As3TbTe6 in No. 11; DFT-HSE06 (remark: 4f levels left out); calculated E_g (direct) 0.57 eV
BeCu2Se4Sn in No. 82; DFT-HSE06; net magnetic moment μ 0.0 μB per atom
wurtzite-derived N3PZn2; a hybrid's calculation of manganese's light (HSE06 ΔSCF on r2SCAN+U's structure, scaled to measurement); Mn²⁺ emission energy 1.874 eV
AlB2 in No. 191, face: (0 0 1), rich: Al; r2SCAN+rVV10; minimum surface energy among (001) terminations at the Al-rich end of the chemical potential range 1.32 J m-2
Cu8O32V7W in No. 1; r2SCAN+U+rVV10 (remark: the magnetic order is undecided); largest site-resolved magnetic moment 0.68 Bohr magnetons; net magnetization 0.02 T; energy change from FM to the most stable non-FM ordering 0.0 meV per magnetic atom
OScY3 in No. 221, ISPIN = 1; r2SCAN+rVV10; calculated density 4.75 g cm⁻³; cohesive energy 5.23 eV per atom; total density of states (TDOS) at E_F 1.394 per eV per atom
SbSc3Te3 in No. 214; r2SCAN+rVV10; calculated electronic band gap 0.0 eV
alpha'-Sr2SiO4 in Pnma; DD-r2SCANH with spin-orbit coupling; lowest direct band-to-band transition energy minus band gap in DD-r2SCANH 0.00 eV
CrW8 in No. 139; DFT-r2SCAN; net magnetic moment μ 0.0 μB per atom
Ge3O9Sb2 in No. 176; DFT-HSE06; calculated electronic band gap 4.7 eV
HfN5Ti5 in No. 12; DFT-r2SCAN; ΔE_f -1.8 eV per atom
BO3PSr3 in No. 194; DFT-r2SCAN; shear modulus of elasticity 41 GPa; E 101 GPa
B15BiSe16 in No. 8; r2SCAN+D4; volume per atom 17 Å3/atom
CCr2 in No. 58, ISPIN = 1; DFT-r2SCAN; calculated electronic band gap 0.0 eV
Sr2ZnO3 in C2/c; a learned potential, on slabs that it relaxed and DFT didn't; average surface energy of the equilibrium crystal shape from slabs relaxed with a machine-learned potential rather than DFT 1.00 J m-2; relative area of the predominant {hkl} family on the equilibrium crystal shape (ECS), from MLIP-optimized slabs without DFT reoptimization 24 %; flatness of the Wulff polyhedron based on surface slabs relaxed only with a machine-learned force field 1.222; elongation of the equilibrium crystal shape from slabs relaxed with a machine-learned potential rather than DFT 1.04; Wulff shape sphericity (MLIP-relaxed slabs, no DFT relaxation) 0.92
orthorhombic SSn in No. 62; optB86b-vdW; equilibrium crystal shape (ECS) elongation 1.22; ECS flatness 1.228; largest {hkl} Wulff area fraction 30 %; average surface energy of the equilibrium crystal shape 0.39 J m-2; E_form (5 nm NP) -0.460 eV per atom; sphericity of the Wulff shape 0.91
Cu2O7Sr4 in No. 12; DFT-r2SCAN; largest site-resolved magnetic moment 0.24 Bohr magnetons; net magnetization 0.00 T; magnitude of the spin polarisation of the Fermi-level density of states 0.00 %; energy change from FM to the most stable non-FM ordering -15 meV per magnetic atom
CrB-type GaSc, (010)-oriented surface; DFT-r2SCAN (remark: on (010), N next to Sc, H to Ga and Sc); r²SCAN barrier height ΔE‡ for dissociating adsorbed NH3 0.98 eV; r2SCAN final-state (FS) energy of NH3 split into neighbouring adsorbates -1.23 eV; r2SCAN saddle-point energy for NH3 dissociation -0.022 eV
SrAg in Pnma; r2SCAN+rVV10; volume per atom 31 Å3/atom; vs expt.: volume 31.59 Å³/atom (diffraction)
beta-GaLiO2; DFT-r2SCAN; calculated density 4.21 g cm⁻³; cohesive energy 4.74 eV per atom; vs expt.: density 4.19 g/cm³ (orthorhombic, class 2mm)
FeNi4 in No. 65; DFT-r2SCAN; average surface energy of the equilibrium crystal shape 2.359 J m-2; ECS flatness 1.02; equilibrium crystal shape (ECS) elongation 1; sphericity of the Wulff shape 0.93; E_form (5 nm NP) 0.102 eV per atom
Fe3Li5O10Ti2 in No. 1; r2SCAN+U; volume per atom 9 Å3/atom
PaFeAl in P-62m, elements: metals; DFT-r2SCAN; lowest antisite pair formation energy 1.05 eV
AlIrLiMg in No. 216; DFT-r2SCAN; volume per atom 14 Å3/atom